Computed values

Formula, Space group, System, Method, Computed band-gap energy [eV], experiment
SnSSe, Pm, "sheet, 1 layer", HSE06@PBE, 1.55, "SnSSe (alloy, P-3m1): band gap 1.59 eV (nanostructure, diffuse reflectance)"